Computed values

rVV10 gives trigonal Zr2TiS3Se3 (No. 156) a mean atomic volume of 23 A^3/atom.

LDA gives hexagonal TiPdAl (No. 189) a mean atomic volume of 15 A^3/atom.

MS2 predicts that TaNbW2 (Imm2) has a mean atomic volume of 17 A^3/atom.

HSE06 predicts that 211 MAX phase Ta2AlC (+2.4% (10-10) biaxial strain) has a mean atomic volume of 15 A^3/atom.

optB86b-vdW gives hexagonal MoVTe4 (No. 187) a mean atomic volume of 25 A^3/atom.

PET-OMat-S (machine-learned potential) predicts that rhombohedral ZnGePAs (No. 160) (external pressure of 2 GPa) has a mean atomic volume of 21 A^3/atom.

HSE06 predicts that tetragonal ordered Sn0.375Si0.625 (No. 121) has a mean atomic volume of 25 A^3/atom.

PBEsol predicts that orthorhombic KNbO3 (No. 38) (+1.6% (010) biaxial strain) has a mean atomic volume of 13 A^3/atom. Measurements on unstrained KNbO3 (Amm2) find a volume of 12.94 Å³/atom (diffraction).

PBEsol predicts that tetragonal MgAg3 (No. 139) has a mean atomic volume of 17 A^3/atom. Measurements on MgAg3 (Pm-3m) find a volume of 17.34 Å³/atom (diffraction).

PET-OMAD-S (machine-learned potential) predicts that NaTlS2 (P-6m2) has a mean atomic volume of 26 A^3/atom.

PBEsol gives orthorhombic Zr3MoN4 (No. 25) a mean atomic volume of 11 A^3/atom.

HSE06 gives rhombohedral ZnSiAs2 (No. 160) a mean atomic volume of 22 A^3/atom.

r2SCAN predicts that tetragonal ordered Ga2CS0.5Se0.5 (No. 82) (remark: doubtful: two programs disagree under PBEsol) has a mean atomic volume of 16 A^3/atom.

PBEsol gives orthorhombic ordered SrSe0.8Te0.2 (No. 71) a mean atomic volume of 31 A^3/atom.

r2SCAN+D3(BJ) gives rutile GeO2 (No. 136) (uniaxial strain ε = -2% along [110]) a mean atomic volume of 9 A^3/atom. Measurements on unstrained GeO2 (P42/mnm) find a volume of 9.20 Å³/atom (diffraction).

vdW-DF3-opt2 gives tetragonal Mg2CuSn (No. 123) a mean atomic volume of 19 A^3/atom.

PBEsol gives 2H-Ag a mean atomic volume of 17 A^3/atom. When Ag (P63/mmc) is measured, the volume is 17.81 Å³/atom (diffraction).

PBEsol predicts that orthorhombic ordered In0.5Al0.5As0.5Sb0.5 (No. 25) (-1.2% (100) biaxial strain) has a mean atomic volume of 28 A^3/atom.

r2SCAN predicts that orthorhombic MnPd3O6 (No. 65) has a mean atomic volume of 11 A^3/atom.

N12 gives tetragonal ScAu4Zn3 (No. 123) a mean atomic volume of 16 A^3/atom.

r2SCAN predicts that Ga2SeS2 (Cm) has a mean atomic volume of 25 A^3/atom.

HSE06 gives cubic AuLi2Zn (No. 216) a mean atomic volume of 15 A^3/atom.

r2SCAN+D3(BJ)-ATM gives Hf2TaSe4Te2 (P3m1) (+1% uniaxial strain along [1-100]) a mean atomic volume of 26 A^3/atom.

HSE12s+SOC predicts that hexagonal Zr3PdAl3Si2 (No. 189) has a mean atomic volume of 17 A^3/atom.

PET-MAD-S 1.6 (machine-learned potential) gives tetragonal Hf2ZrRh (No. 123) (uniaxial strain ε = +0.8% along [110]) a mean atomic volume of 20 A^3/atom.

PBEsol predicts that monoclinic GaNbO4 (No. 12) has a mean atomic volume of 12 A^3/atom. In the lab, GaNbO4 (C2) shows a volume of 12.59 Å³/atom (diffraction).

PET-OMAD-S (machine-learned potential) predicts that orthorhombic Ca4TeSeF4 (No. 65) (+1% (001) biaxial strain) has a mean atomic volume of 18 A^3/atom.

rev-vdW-DF2 gives rhombohedral NiAl4 (No. 166) a mean atomic volume of 15 A^3/atom.

SOGGA predicts that rhombohedral Zr4N3 (No. 166) has a mean atomic volume of 13 A^3/atom.

PET-OMat-S (machine-learned potential) gives orthorhombic MoGeSi (No. 65) a mean atomic volume of 14 A^3/atom.

vdW-DF-cx gives orthorhombic WNi2 (No. 71) a mean atomic volume of 12 A^3/atom.

r2SCAN predicts that tetragonal ordered Mg0.25Cd0.25Hg0.5Se (No. 121) (uniaxial strain ε = -0.8% along [100]) has a mean atomic volume of 28 A^3/atom.